Calculated properties

With r2SCAN, we obtain for orthorhombic PdNb2Si2 (Immm) a volume of 15.2 Å³/atom.
With HSE06, we obtain for CdPbGeO4 (Pmc21) a volume of 13.9 Å³/atom.
Calculations on orthorhombic PbAl3Ta2 (Fmmm) with OFR2 yield a volume of 21.9 Å³/atom.
Calculations on chalcopyrite GaCuS2 (biaxial ε∥ = +1.5%, (001) plane) with PBEsol yield a volume of 18.5 Å³/atom. As measured, unstrained GaCuS2 (I-42d) has a volume of 18.75 Å³/atom (diffraction).